Computed values

Nb3In (space group Pm-3n, no. 223) | r²SCAN | average volume per atom 18.7 Å3/atom; vs observed: volume 18.64 Å³/atom (diffraction)
Sn2Ge2SeSTe2 (space group Pm, no. 6) | rev-vdW-DF2 | average volume per atom 27.1 Å3/atom
Cu3AsSe2S2 (space group P-42m, no. 111), m/n superlattice, m = 2, n = 2 | r²SCAN | average volume per atom 19.8 Å3/atom
CrNi3 (space group P4/mmm, no. 123) | PBEsol | average volume per atom 10.5 Å3/atom
Ca2AuN (space group Cmcm, no. 63) | PET-OMAD-S (machine-learned potential) | average volume per atom 19.1 Å3/atom; vs observed: volume 19.89 Å³/atom (diffraction)
Ni4SnBiSb2 (space group Pmm2, no. 25), m/n superlattice, m = 1, n = 1 | PET-OMat-S (machine-learned potential) | average volume per atom 17.5 Å3/atom
A15 Nb3Te | PET-MAD-S 1.6 (machine-learned potential) | average volume per atom 18.3 Å3/atom
BiSbTe2Se2 (space group C2/m, no. 12), m/n superlattice, m = 2, n = 2 | r²SCAN | average volume per atom 34.6 Å3/atom
TiPt2Se3S3 (space group R3, no. 146), m/n superlattice, m = 1, n = 1 | HSE06+D3 | average volume per atom 20.9 Å3/atom
V2SiGeO4 (space group R-3m, no. 166), m/n superlattice, m = 1, n = 1 | r²SCAN | average volume per atom 10.5 Å3/atom
Rb2Pt3Se2S2 (space group Fmm2), 1 + 1 superlattice | PBEsol | average volume per atom 25.7 Å3/atom
Gd2MoO2 (space group I4/mmm, no. 139) | PBEsol | average volume per atom 19.0 Å3/atom
LiMgIr4Sn4 (space group Pmm2, no. 25), m/n superlattice, m = 1, n = 1 | r²SCAN | average volume per atom 18.5 Å3/atom
CsK2Au3As2 (space group R-3m, no. 166) | PBEsol | average volume per atom 28.0 Å3/atom
Cr4BC (space group P4/mbm, no. 127), m/n superlattice, m = 2, n = 2 | HSE06 | average volume per atom 8.8 Å3/atom
SrMg2AsP (space group Cmmm, no. 65), m/n superlattice, m = 1, n = 1 | PET-MAD-S 1.6 (machine-learned potential) | average volume per atom 23.5 Å3/atom
AgLaPdPtAl2 (space group P2/c, no. 13), m/n superlattice, m = 2, n = 2 | PBEsol | average volume per atom 18.9 Å3/atom
HfCrCu6 (space group P4/mmm), 1 + 1 superlattice | PBEsol | average volume per atom 13.2 Å3/atom
ZrTiGe2 (space group Pmma, no. 51) | PBEsol | average volume per atom 17.1 Å3/atom
AlInSe2 (space group Pmmn, no. 59), m/n superlattice, m = 2, n = 2 | HSE06 | average volume per atom 24.8 Å3/atom
Cd4S2SeTe (space group I-4, no. 82) | HSE06 | average volume per atom 28.6 Å3/atom
MoWO6 (space group P3, no. 143), m/n superlattice, m = 2, n = 2 | r2SCAN-L | average volume per atom 12.2 Å3/atom
scandium aluminate (space group Pm-3m, no. 221) | PBEsol | average volume per atom 9.4 Å3/atom; vs observed: ScAlO3 (Pnma): volume 9.30 Å³/atom (diffraction)
AlB2-type niobium diboride (space group P6/mmm, no. 191) | r²SCAN | average volume per atom 9.2 Å3/atom